DFT results

Within DFT (PBE), PbGe3(11-20) [P3m1] (4.2 Å thick film) is found to have an electron affinity (EA) of 4.11 eV.
Lithium incorporated on the zinc sublattice (site 2 of 4) in MgZn2O3 [Cm] (on 1 of 12 sublattice sites) was studied in DFT (PBE), where its computed maximum gap around the Fermi energy equals 1.829 eV and its computed energy separation between the highest filled and lowest empty states equals 0.000 eV. In the lab, MgZn2O3 (alloy, P63mc) shows a band gap of 3.99 eV (film, optical transmission).
Within DFT (PBE), the (001) surface of Hf3C2N [Immm] (19.4 Å film) is found to have a density of states within about 0.2 eV of the Fermi energy of 0.252 states/eV per atom.
cubic zirconium(III) nitride(001) (13.8 Å thick film) was studied in DFT (PBE), where its specific surface energy equals 1.37 J/m^2.
Within DFT-LDA, a neutral missing tellurium atom (site 1 of 2) in Cd6S3SeTe2 [P3m1] (36-atom host supercell, chemical potentials taken from the elemental phases) (remark: doubtful) is found to have an energy of formation of 1.80 eV.
Within PBE+D3(BJ), rock-salt NaCl(110) (16.1 Å thick film) is found to have an electron affinity (EA) of 1.96 eV. When NaCl (Fm-3m) is measured, the electron affinity is 0.5 eV (single crystal, from Ag vacuum threshold minus Ag contact barrier, internal photoemission threshold).
Within DFT-LDA, a neutral missing antimony atom in ThSbSe [P4/nmm] (24-atom host supercell, chemical potentials taken from the elemental phases) (remark: doubtful: it includes the strain energy of another functional's geometry) is found to have an energy of formation of 1.41 eV.
α-manganous sulfate was studied in r2SCAN meta-GGA, where its cell volume per atom equals 12.0 Å3/atom. In the lab, it shows a volume of 12.09 Å³/atom (diffraction).
The (0001) facet of yttrium sesquioxide (Y2O3) [R-3c] (10.1 Å thick film) was studied in DFT (PBE), where its E_vac − E_VBM equals 3.49 eV.
Within DFT (PBE), TaTiO4(010) [Cmmm] (6.8 Å thick film) is found to have an average nearest-neighbor distance of 1.956 Å, a height difference between the highest and lowest nuclei in the film of 6.288 Å and a shortest nearest-neighbor distance of 1.917 Å.
Within DFT (PBE), the (001) facet of nickel sulphide (NiS) [Fm-3m] (4.7 Å thick film) is found to have a density of states within about 0.2 eV of the Fermi energy of 0.980 states/eV per atom.
Within PBE+D3(BJ), a 2D sheet of MoSSe [P-3m1] (1 layer thick) is found to have a computed bandgap of 1.68 eV. Experiment gives MoSSe (P3m1) an optical gap of 1.78 eV (film, 1 layer, 0 K, photoluminescence of the neutral exciton).